Simulation summary

compound & symmetry & system & functional & remark & result & experiment \\
\hline
orthorhombic Sb$_{2}$S$_{3}$ & - & two-dimensional crystal, 2-layer slab & r2SCAN+rVV10 & - & conduction band minimum below the vacuum level 4.1 eV & - \\
ScCu$_{3}$ & I4/mmm & (100) surface plane, 5.9 Å thick film & DFT-PBE & - & work function φ 3.8 eV & - \\
In$_{2}$AlAs$_{3}$ & I$\bar{4}$m2 & (100) surface plane, 8.5 Å thick film & HSE06@PBE & - & conduction band minimum below the vacuum level 3.8 eV & - \\
Mg$_{2}$ZnO$_{3}$ & P$\bar{3}$m1 & Au on the Zn site, substituted fraction x = 1/4 & PBEsol+D3(BJ) & - & calculated E$_{gap}$ (HOMO-LUMO) 0.034 eV & - \\
Sn$_{2}$Ge$_{5}$Si & I$\bar{4}$ & P on the Si site, substituted fraction x = 1/4 & PET-OMat-S (machine-learned potential) & - & substitution energy 0.1 eV & - \\
K$_{2}$MgCl$_{4}$ & I4/mmm & (100) surface plane, 7.4 Å thick film & DFT-PBEsol & - & ionization potential 6.0 eV & - \\
Eu2SeS & P4/mmm & - & DFT-PBEsol & - & maximum spin magnetic moment on a single atom 6.554 μ_B; enthalpy of mixing ΔH$_{mix}$ from the Fm$\bar{3}$m end members EuS and EuSe 18.82 meV/atom & - \\
HfZrGe$_{2}$O$_{8}$ & I$\bar{4}$ & neutral Zr antisite on the Ge site (site 2 of 2), 24-atom cell, μ$_{i}$ = μ$_{i}$(pure element) & DFT (LDA) & doubtful: it includes the strain energy of another functional's geometry & formation energy -5.4 eV & - \\
Na$_{4}$RuIrO$_{6}$ & C2 & - & MS2 & - & net magnetization 0.3 μB/atom & - \\
periclase (MgO) & - & (110) surface plane, 4.5 Å thick film & DFT-PBEsol & - & conduction band minimum below the vacuum level 3.2 eV & MgO (Fm-3m): electron affinity = 1 eV \\
C49 ZrSi$_{2}$ & - & (001) surface plane, 5.5 Å thick film & DFT-PBEsol & - & work function φ 4.3 eV & ZrSi2 (Cmcm): work function = 3.8 eV (298 K) \\
LiCuCl$_{2}$ & P3m1 & - & DFT-PBE & - & Hill shear modulus 9.81 GPa; VRH Young's modulus 26.85 GPa; elastic constant C$_{11}$ 49.72 GPa; elastic constant C$_{12}$ 30.41 GPa; elastic constant C$_{13}$ 23.40 GPa & - \\
Zr$_{2}$CN & Pmmm & neutral Zr vacancy (next to 2 C and 4 N), biaxial ε$_{∥}$ = +3% in (100) ({110} in cubic indices), 32 atoms/cell, μ$_{i}$ from the pure elements & PET-OMAD-S (machine-learned potential) & - & formation energy 5.5 eV & - \\
AlBN$_{2}$ & P3m1 & (11$\bar{2}$0) surface plane, 5.7 Å thick film & HSE06@PBE & - & ionization potential 5.9 eV & - \\
InGaSb$_{2}$ & Cm & neutral Sb antisite on the In site, 36-atom cell, μ$_{i}$ = μ$_{i}$(pure element) & PET-OMat-S (machine-learned potential) & - & formation energy 0.4 eV & - \\
orthorhombic tungsten molybdenum rhenium selenide WMo₂ReSe₈ & Pmm2 & - & PBE+D3(BJ) & - & calculated bandgap energy 0.0 eV & - \\
AlCu & P$\bar{6}$m2 & - & DFT-PBE & doubtful & density of states N(E) averaged over approximately E$_{F}$ ± 0.4 eV 0.234 states/eV per atom & - \\
GeSiN$_{2}$O & P2$_{1}$ & - & MACE-MPA-0 (machine-learned potential) & - & atomic volume 13 Å³/atom & - \\
tetragonal AgGaS$_{2}$ & - & (110) surface plane, 8.2 Å thick film & DFT-PBEsol & - & ionization potential 6.0 eV & - \\
NaCrN$_{2}$ & I$\bar{4}$2d & - & DFT-r2SCAN & - & density of states N(E) averaged over approximately E$_{F}$ ± 0.4 eV 0.256 states/eV per atom; DOS spin polarization near E$_{F}$ 96.74 %; maximum spin magnetic moment on a single atom 1.313 μ_B & - \\
LaCu2InO4 & C2/m & - & DFT (LDA) & - & calculated smallest valence-to-conduction band gap at the same k-point 0.976 eV & - \\
TaNb$_{6}$N$_{7}$ & P$\bar{6}$m2 & - & DFT-PBE & doubtful & elastic constant C$_{44}$ 218.4 GPa; ν (Hill average) 0.216 & - \\
Sb$_{2}$Se$_{2}$Te & R3m & two-dimensional crystal, 2-layer slab & PBE+D3 & doubtful & conduction band minimum below the vacuum level 4.2 eV & - \\
LiTa2S4 & - & sheet & DFT-PBEsol & doubtful & work function φ 5.8 eV & - \\
NbFeCoSi & F-43m & (110) surface, 4.1 Å film & DFT-PBEsol & - & average nearest-neighbor distance ⟨d$_{NN}$⟩ 2.359 angstrom; distance between the top and bottom atomic planes of the slab 2.218 angstrom; smallest interatomic separation 2.310 angstrom & - \\
ZrSSe & P3m1 & neutral S vacancy (site 1 of 3), 36-atom host supercell & PBE+D3(BJ) & doubtful: the moment doesn't fit the electron count, so bands are partly filled on this k-mesh & total spin moment m$_{s}$ of the cell 1.768 μ_B; maximum spin magnetic moment on a single atom 0.182 μ_B & - \\
GeI$_{2}$ & R$\bar{3}$m & two-dimensional crystal, 2-layer slab & PBE0@PBE & - & calculated smallest valence-to-conduction band gap at the same k-point 3.594 eV & bulk GeI2 (P-3m1): band gap = 2.59 eV (optical measurement) \\
Ba$_{3}$SrNb$_{2}$O$_{9}$ & P$\bar{3}$m1 & Ti on the Nb site, substituted fraction x = 1/4 & DFT-PBE & - & substitution energy 1.6 eV & - \\
HfTiSi4 & Amm2 & - & revTPSS & - & density of states N(E) averaged over approximately E$_{F}$ ± 0.4 eV 0.282 states/eV per atom & - \\
GeSSe & - & neutral S vacancy in a sheet, 36-atom host supercell & SCAN & doubtful & total spin moment m$_{s}$ of the cell 0.500 μ_B; maximum spin magnetic moment on a single atom 0.013 μ_B & - \\
PbZnSe$_{2}$ & R3m & two-dimensional crystal, 2-layer slab & HSE03 & doubtful & ionization potential 6.0 eV & - \\
CSi3 & R3m & - & MS2 & doubtful: it includes the strain energy of another functional's geometry & E$_{form}$ 0.4 eV per atom & - \\